Formula & Space group & Functional & Remark & Magnetic moment per atom [μB/atom] & observed \\
\hline
Ba2Au & Fm-3m & r²SCAN & - & 0.0 & - \\
Cl$_2$I$_4$PtTl$_2$ & P2$_1$/c & r2SCAN+rVV10 & - & 0.0 & - \\
Ca$_4$Cl$_6$O & P6$_3$mc & r²SCAN & - & 0.0 & - \\
La2Se2S & Pnma & HSE06 & - & 0.0 & - \\
Hg$_2$Na & P6/mmm & PBE & - & 0.0 & - \\
Cu$_8$Rb$_3$Se$_6$ & C2/m & PBE & - & 0.0 & - \\
Ba3Mn2O5 & I213 & r2SCAN+U & - & 0.0 & - \\
BSbSc$_3$ & Pm$\bar{3}$m & PBE & - & 0.0 & - \\
AlLiNi$_2$O$_4$ & Cmmm & r2SCAN+U & - & 0.0 & - \\
ordered Hg$_{0.75}$Zn$_{0.25}$Se & I$\bar{4}$2m & r2SCAN+rVV10 & - & 0.0 & - \\
AsGeSbTe & Pm & vdW-DF3-opt2 & - & 0.0 & - \\
Ag$_4$GdMg$_3$ & Im$\bar{3}$m & r²SCAN & - & 1.0 & - \\
Br$_2$Sn & Pnma & optB86b-vdW & - & 0.0 & - \\
CaCuO$_3$Sr & Imm2 & r²SCAN & - & 0.0 & - \\
La$_2$LiO$_6$Os & R$\bar{3}$ & r²SCAN & - & 0.0 & - \\
ZnSi(OH)6 & Pc & r2SCAN+rVV10 & - & 0.0 & - \\
Cl$_4$CrCs$_2$ & C2/c & r2SCAN+U & - & 0.0 & - \\
olivine-type GeNaO$_4$Y & - & r²SCAN & - & 0.0 & - \\
Cs2BeSiO4 & Imm2 & r2SCAN+rVV10 & - & 0.0 & - \\
BeCa$_2$P$_2$ & Ibam & r2SCAN+rVV10 & - & 0.0 & - \\
F$_{15}$Re$_2$V$_3$ & C2 & r2SCAN+U & - & 0.1 & - \\
S$_3$SbTl$_3$ & R3m & r²SCAN & - & 0.0 & - \\
Ni6Fe2O9 & P-31m & r2SCAN+U & - & 0.0 & - \\
AsHgTl & Pnma & r2SCAN+rVV10 & - & 0.0 & - \\
PbSb2O6-type MnO$_6$Sb$_2$ & - & r2SCAN+rVV10 & - & 0.0 & saturation moment per atom = 0.5444 μB (powder, in a saturating field, 2.4 K, pulsed-field magnetisation up to 25 T) \\
BiBrCdO$_2$ & C2/m & r²SCAN & - & 0.0 & - \\
F$_{12}$SrTa$_2$ & P2/m & r2SCAN+rVV10 & - & 0.0 & - \\
rutile-type O$_2$Si & - & r²SCAN & - & 0.0 & - \\
Rb2KBiF6 & Fm-3m & PBE & - & 0.0 & - \\
CrB-type GeY & Cmcm & r²SCAN & - & 0.0 & - \\
Mg$_2$PbPdPr & I4/mmm & r²SCAN & 4f moments left out & 0.0 & - \\
HNSi & Pca2$_1$ & r²SCAN & - & 0.0 & - \\